Computed values

Formula & Symmetry & Case & Method & Remark & Result & experiment \\
\hline
Ti4Rh3 & R-3 & neutral Ti vacancy (next to 7 Rh and 1 Ti), 28-atom cell & TM & - & average DOS within approximately ±0.4 eV of the Fermi level 1.006 states/eV per atom & - \\
La2Au & Pnma & - & DFT-HSE06 & doubtful: it includes the strain energy of another functional's geometry & formation enthalpy -0.60 eV atom⁻¹ & - \\
Hf₆Sn₂Zn(10-10) surface & #189 & 19.8-Å-thick slab & HISS & doubtful: it includes the strain energy of another functional's geometry & surface energy 2.06 J m-2 & - \\
C₅Hf₂Ta₂W & #166 & - & r2SCAN-L & - & average DOS within approximately ±0.4 eV of the Fermi level 0.282 states/eV per atom & - \\
Fe₂O₁₄P₄Pb & #2 & neutral vacant O site (site 5 of 7), pure-element reservoirs, 42-atom supercell & DFT-PBEsol & not the ground state & E_form 4.05 eV & - \\
LaOSe₂V(010) surface & #12 & 7.8-Å-thick slab & DFT-r2SCAN & - & surface energy 0.86 J m-2 & - \\
GeNiRh & #216 & - & DFT-HSE06 & - & mean atomic volume 14.2 Å³/atom & - \\
wolframite-type MgMoO4 & P2/c & Fe substituting for Mo, 1 in 4 & DFT-HSE06 & doubtful: it includes the strain energy of another functional's geometry & energy of substitution 7.81 eV & - \\
Ge₄IrPt(110) surface & #141 & 8.4-Å-thick slab & r2SCAN+rVV10+SOC & doubtful & average DOS within approximately ±0.2 eV of the Fermi level 0.441 states/eV per atom & - \\
AlAsB₃NP₂ & #6 & - & MACE-MPA-0 (machine-learned potential) & - & formation enthalpy -0.33 eV atom⁻¹ & - \\
Mg₂S₃Se₂TeZn₄ & #8 & - & DFT-r2SCAN & - & mean atomic volume 23.1 Å³/atom & - \\
AuPd₂Y₂ & #127 & - & DFT-PBEsol & - & formation enthalpy -0.87 eV atom⁻¹ & - \\
VMoO₅ (vanadyl molybdate) & #85 & - & B1WC & - & calculated largest eigenvalue gap in the neighborhood of the Fermi level 1.877 eV; calculated HOMO-LUMO gap 1.877 eV; highest spin moment of any atom 0.961 Bohr magnetons & optical gap = 0.9 eV (direct allowed plot, lower of two edges, photoacoustic spectroscopy), ordered moment = 0.41 μB (for V, 2 K, neutron powder diffraction) \\
Au₂Ba(110) surface & #141 & 9.4-Å-thick slab & r2SCAN+SOC & - & calculated energy band gap 0.00 eV & - \\
MnTiV₂ & #71 & - & vdW-DF & - & average DOS within approximately ±0.4 eV of the Fermi level 1.127 states/eV per atom & - \\
Br₆LiNaSn₂ & #146 & neutral Na-on-Sn antisite defect (site 1 of 2), 30 atoms/cell & DFT-r2SCAN & doubtful: the moment doesn't fit the electron count, so bands are partly filled on this k-mesh & total magnetization of the cell 0.778 Bohr magnetons; highest spin moment of any atom 0.188 Bohr magnetons & - \\